Calculated properties

MACE-MPA-0 (machine-learned potential) predicts that Sr2NbSnO6 (No. 123) (remark: without LO-TO splitting) has a top optical phonon of 607 cm⁻¹.
PBE predicts that an isolated sheet of HfSTe (remark: without LO-TO splitting) has a top optical phonon of 283 cm⁻¹.
PBEsol gives Li2RhAl (F-43m) (remark: without LO-TO splitting) a top optical phonon of 454 cm⁻¹.
PET-OMat-S+D3(BJ) (machine-learned potential) gives Sc2AlN3 (No. 139) ((110)-plane biaxial strain: -2.4%) (remark: without LO-TO splitting) a top optical phonon of 779 cm⁻¹.
SevenNet-l3i5 (machine-learned potential) predicts that GeHf2N4 (No. 11) (remark: without LO-TO splitting) has a top optical phonon of 788 cm⁻¹.
PBEsol predicts that TiV2N3 (I4/mmm) (remark: without LO-TO splitting) has a top optical phonon of 632 cm⁻¹.
MS2 predicts that rock-salt NaCl (No. 225) (uniaxial strain ε = +2% along [001]) (remark: without LO-TO splitting) has a top optical phonon of 180 cm⁻¹. Measurements on NaCl (Fm-3m) find a highest zone-centre phonon of 164 cm⁻¹ (film, far-infrared transmission).
LDA predicts that WO3 (Pm-3m) (remark: without LO-TO splitting) has a top optical phonon of 574 cm⁻¹.
PBEsol predicts that ordered HgSe0.8Te0.2 (No. 119) (ε = +2% along [001], all other strain components zero) (remark: without LO-TO splitting) has a top optical phonon of 158 cm⁻¹.
r2SCAN gives CaPd2P2 (No. 139) (remark: without LO-TO splitting) a top optical phonon of 452 cm⁻¹.
PBE gives ordered Sc0.5Ga0.5N (No. 166) (remark: without LO-TO splitting) a top optical phonon of 622 cm⁻¹.
PET-OMat-S (machine-learned potential) gives a sheet of In2TeSe (+0.75% biaxial strain in its plane) (remark: without LO-TO splitting) a top optical phonon of 199 cm⁻¹.